* LaBiAl2O6 (R32): DFT-PBE me* 0.31 m0
* rutile GeO2 (P42/mnm), +0.5% biaxial strain in the (001) plane: GW (G0W0@PBEsol) theoretical energy gap 3.6 eV [measured: unstrained GeO2 (rutile, P42/mnm): band gap = 4.6 eV (single crystal, spectroscopic ellipsometry)]
* La2MnFeO6 (R-3): DFT (LDA) (remark: not the ground state) net spin moment 0.1 Bohr magnetons per atom
* ScBiO3 (Cc), -1.2% biaxial strain in the (100) plane: DFT-PBEsol V/N 13 Å^3/atom [measured: unstrained ScBiO3 (C2): volume = 13.73 Å³/atom (diffraction)]